Q: What does PET-OMat-S (machine-learned potential) give for Co2MgTa [#225]?
A: The longitudinal speed of sound in a polycrystal is 5.239 km/s, the transverse speed of sound in a polycrystal is 2.821 km/s and the elastic Debye temperature is 392.3 K.

Q: What does BLYP give for Al2TaZn [#123]?
A: The longitudinal speed of sound in a polycrystal is 4.939 km/s, the transverse speed of sound in a polycrystal is 2.720 km/s and the elastic Debye temperature is 356.4 K.

Q: What does PET-OMat-S (machine-learned potential) give for Os2Y [#227]?
A: The longitudinal speed of sound in a polycrystal is 4.116 km/s, the transverse speed of sound in a polycrystal is 1.393 km/s and the elastic Debye temperature is 179.3 K.
In the lab, Os2Y (hexagonal Laves C14, MgZn2-type, P63/mmc) shows a Debye temperature of 291 K (calorimetric, low-temperature heat capacity).

Q: What does EAM (force field) give for Co7Cu [#225]?
A: The longitudinal speed of sound in a polycrystal is 5.366 km/s, the transverse speed of sound in a polycrystal is 2.635 km/s and the elastic Debye temperature is 393.4 K.